Calculated properties

With a learned potential, harmonic, on a structure that the potential relaxed and DFT didn't, we obtain for MoO<sub>2</sub>F<sub>2</sub> (molybdenum difluoride dioxide) (space group R-3c) a wavenumber of the lowest-lying q = 0 optical phonon computed with an ML potential (negative for an unstable mode) of -38 cm^-1, a MLIP highest zone-center phonon frequency without the non-analytical correction of 1053 cm^-1, a minimum phonon frequency over cell-doubling q-points with a machine-learned interatomic potential (negative values denote imaginary frequencies) of -36 cm^-1, a wavenumber of the largest imaginary mode from a machine-learned force field (written as negative, 0 if absent) of -38 cm^-1 and a highest phonon wavenumber calculated with a machine-learning force field of 1053 cm^-1. With perturbation theory (r²SCAN), we obtain for In2Al3Sb5 (space group C2) (temperature: 300, bands: hse06, carriers: electrons, doping: 19) a clamped-ion permittivity ε<sub>∞</sub> used for AMSET transport calculations of 11.6. Calculations on W<sub>3</sub>TaIn<sub>2</sub>O<sub>12</sub> (space group Pn-3m) with r²SCAN+rVV10 yield a photon-energy span of the hyperbolic band of 0.00 eV, a metric chroma (C*) of 24, a L* of 50, an a* of -4, a CIE b* of 24 and a minimum plasma energy over polarizations of 3.59 eV. Calculations on a (111) slab of HgCs<sub>2</sub>SiTe<sub>4</sub> (space group C2/c) with r²SCAN+rVV10 yield a valence band maximum below the vacuum level of 3.92 eV. Calculations on La2Pd2O5 (space group P42/m) with HSE06 hybrid DFT yield a calculated band-gap energy of 2.90 eV. Calculations on Au<sub>3</sub>Zn<sub>2</sub>CuSi<sub>2</sub>Te<sub>8</sub> (space group P-4) with HSE06 hybrid DFT yield a V/N of 28.7 A^3/atom. Calculations on BaSiC (space group P2) with HSE06 hybrid DFT yield a calculated band-gap energy of 1.15 eV. With r2SCAN meta-GGA, we obtain for WDyN<sub>3</sub> (space group Pna2<sub>1</sub>) (remark: 4f moments left out) a magnetic moment per atom of 0.00 Bohr magnetons per atom. With r2SCAN meta-GGA, we obtain for GaIrFeTi (space group F-43m) a formation energy from the elements of -0.60 eV atom⁻¹. With Boltzmann equation in PET-MAD, on a structure that the potential relaxed and DFT didn't, we obtain for KTlGa2Te3 (space group Cmcm) (temperature: 300) an average lattice thermal conductivity at room temperature from the Boltzmann transport equation with a machine-learned potential of 0.51 W/mK, a κ<sub>L</sub> along the highest-κ<sub>L</sub> direction (BTE, MLIP, 300 K) of 0.53 W/mK, a smallest principal value of the MLIP-based BTE lattice thermal conductivity tensor at room temperature of 0.47 W/mK, a max/min LTC anisotropy at room temperature (MLIP-BTE) of 1.14, a directionally averaged lattice thermal conductivity κ<sub>L</sub> of the isotopically pure crystal at room temperature from the phonon BTE with an ML potential of 0.51 W/mK and a mean relative phonon linewidth at room temperature (BTE, machine-learning potential) of 3.70 %. Calculations on a (12-32) slab of BiDy<sub>3</sub>K<sub>4</sub>Se<sub>8</sub> (space group R-3m) with r2SCAN meta-GGA yield a surface energy per unit area of 0.52 J m⁻². Calculations on Be4TeO7 (space group F-43m) with r2SCAN meta-GGA yield a volumetric mass density of 4.20 g/cc, an energy above the lowest-energy combination of other phases of -62 meV per atom and an atomisation energy per atom of 5.47 eV atom⁻¹. As measured, it has a density of 4.2 g/cm³ (cubic, powder, measured density). With r²SCAN+rVV10, we obtain for RhNbGe (space group Pnma) a formation energy from the elements of -0.69 eV atom⁻¹. With r²SCAN, for the best-conducting or the mean polarisation, we obtain for Ca2Te2O7 (space group Fd-3m) a ħω_p of the lowest plasmon (most conductive polarisation or polarisation average) of 1.68 eV. Calculations on CdMg<sub>2</sub>As<sub>2</sub> (space group I4<sub>1</sub>/acd) with Boltzmann equation in r²SCAN yield a r2SCAN coherence fraction κ<sub>C</sub>/(κ<sub>P</sub> + κ<sub>C</sub>) at room temperature of 20 %, a ratio of κ<sub>L</sub> in the most conductive direction to that in the least conductive at room temperature (Boltzmann transport, r²SCAN) of 1.03, a r2SCAN BTE phonon thermal conductivity κ<sub>ph</sub> in the direction of poorest heat conduction at room temperature of 1.26 W/mK, an average frequency-normalised phonon broadening at room temperature at the r2SCAN level of 3.2 % and a Tr(κ<sub>L</sub>)/3 at room temperature from DFT (r2SCAN) and the Boltzmann transport equation of 1.28 W/mK. Calculations on WMgHoLiN<sub>4</sub> (space group Pc) with r²SCAN, harmonic yield a lowest Γ-point optical phonon frequency (r2SCAN, negative if imaginary) of 82 cm^-1, a frequency of the top phonon branch at Γ at the r2SCAN level, ignoring LO-TO splitting of 892 cm^-1, an ω<sub>min</sub> at cell-doubling q-points (r2SCAN, negative if imaginary) of 37 cm^-1, a frequency of the leading phonon instability in r²SCAN (negative, 0 if no mode is unstable) of 0 cm^-1, a maximum phonon frequency (r2SCAN) of 918 cm^-1 and an average phonon frequency ⟨ω⟩ calculated with r2SCAN of 392 cm^-1. With r2SCAN meta-GGA, we obtain for a (211) slab of Al<sub>4</sub>Rh<sub>3</sub>Ru (space group Im-3m) an E<sub>vac</sub> − E<sub>F</sub> of 4.53 eV. With r2SCAN meta-GGA, we obtain for a (0001) slab of NbLiTe<sub>2</sub> (space group P6<sub>3</sub>/mmc) a valence band maximum below the vacuum level of 2.45 eV. With r²SCAN+rVV10, we obtain for BP (boron phosphide) (space group R3m) a bulk modulus B<sub>0</sub> of 172 GPa. In experiments on BP (zinc blende, F-43m), the bulk modulus is 173 GPa (elastic measurements). Calculations on GeSb<sub>2</sub>Te<sub>4</sub> (GST124) (space group Pnma) with r2SCAN meta-GGA yield a volumetric mass density of 5.91 g/cc, an energy above the lowest-energy combination of other phases of 44 meV per atom and an atomisation energy per atom of 2.65 eV atom⁻¹. When GeSb2Te4 (stable, layered, R-3m) is measured, the density is 6.467 g/cm³ (calculated from lattice parameters). With r²SCAN+rVV10, we obtain for Mn<sub>5</sub>HgTl<sub>2</sub>Rb<sub>2</sub>Te<sub>8</sub> (space group P2<sub>1</sub>2<sub>1</sub>2) a formation energy from the elements of -0.65 eV atom⁻¹. With r²SCAN with independent particles and G0W0's gap, at 589 nm, we obtain for wolframite-type indium vanadate (space group P2/c) a Δn at 589 nm (for hν < direct E<sub>g</sub>) of 0.238 and a n at 589 nm (for ħω < direct E<sub>g</sub>) of 2.53. Calculations on ordered Ba<sub>0.5</sub>Ca<sub>0.5</sub>SnTeO<sub>6</sub> (space group P312) (temperature: 300) with Boltzmann equation in r²SCAN yield a Tr(κ<sub>L</sub>)/3 at room temperature from DFT (r2SCAN) and the Boltzmann transport equation of 5.36 W/mK, a r2SCAN phonon thermal conductivity κ<sub>ph</sub> in the direction of poorest heat conduction at room temperature of 2.22 W/mK, a ratio of the largest to the smallest principal lattice thermal conductivity at room temperature calculated with r2SCAN of 3.1, an average frequency-normalised phonon broadening at room temperature at the r2SCAN level of 1.0 % and a ratio of coherence conductivity κ<sub>c</sub> to total lattice thermal conductivity κ<sub>L</sub> at room temperature (BTE with the r2SCAN functional) of 6.47 %. Calculations on MoO<sub>5</sub>S (space group P-1) with HSE06 hybrid DFT yield a κ-weighted median phonon MFP (HSE06, BTE, 300 K) of 41.2 nm and a HSE06-BTE ratio of four-phonon to total scattering for heat-conducting modes at room temperature of 33.7 %. Calculations on Ta<sub>4</sub>Tl<sub>2</sub>O<sub>11</sub> (space group C2/c) with HSE06 hybrid DFT yield a calculated direct gap E<sub>g</sub>^dir of 3.36 eV. Calculations on GaInSrO<sub>4</sub> (space group Pnma) with r2SCAN meta-GGA yield a magnetic moment per atom of 0.00 Bohr magnetons per atom. Calculations on SnZnLi<sub>2</sub>Te<sub>4</sub> (space group I-4) with r²SCAN+rVV10 yield a volumetric mass density of 4.75 g/cc, an energy above the lowest-energy combination of other phases of 2 meV per atom and an atomisation energy per atom of 2.95 eV atom⁻¹. With r²SCAN+rVV10, we obtain for Bi<sub>2</sub>PtBa<sub>4</sub> (space group I-42d) a magnetic moment per atom of 0.00 Bohr magnetons per atom. Calculations on SrTeO3 (space group C2/m) with HSE06 hybrid DFT yield a formation energy from the elements of -1.95 eV atom⁻¹. With r²SCAN+rVV10, we obtain for the (111) surface of PdO2 (space group Pa-3) an E<sub>vac</sub> − E<sub>F</sub> of 7.27 eV. Calculations on TaTiO<sub>4</sub> (space group I4<sub>1</sub>md) with r²SCAN+U yield a degree of cancellation of the positive thermal expansivity contribution by negative-γ phonon modes at room temperature (Hubbard-corrected r2SCAN) of 13 % and an average linear thermal expansion coefficient at room temperature from r2SCAN+U in the full quasi-harmonic approximation of 3.4 ×10⁻⁶ K⁻¹. With Boltzmann equation in PET-MAD, on a structure that the potential relaxed and DFT didn't, we obtain for ordered Mg<sub>0.375</sub>Zn<sub>0.625</sub>O (space group Pmn2<sub>1</sub>) (temperature: 300) an average lattice thermal conductivity at room temperature from the Boltzmann transport equation with a machine-learned potential of 23.48 W/mK, a κ<sub>L</sub> along the highest-κ<sub>L</sub> direction (BTE, MLIP, 300 K) of 30.20 W/mK, a smallest principal value of the MLIP-based BTE lattice thermal conductivity tensor at room temperature of 12.59 W/mK, a max/min LTC anisotropy at room temperature (MLIP-BTE) of 2.40, a directionally averaged lattice thermal conductivity κ<sub>L</sub> of the isotopically pure crystal at room temperature from the phonon BTE with an ML potential of 25.68 W/mK and a mean relative phonon linewidth at room temperature (BTE, machine-learning potential) of 0.67 %.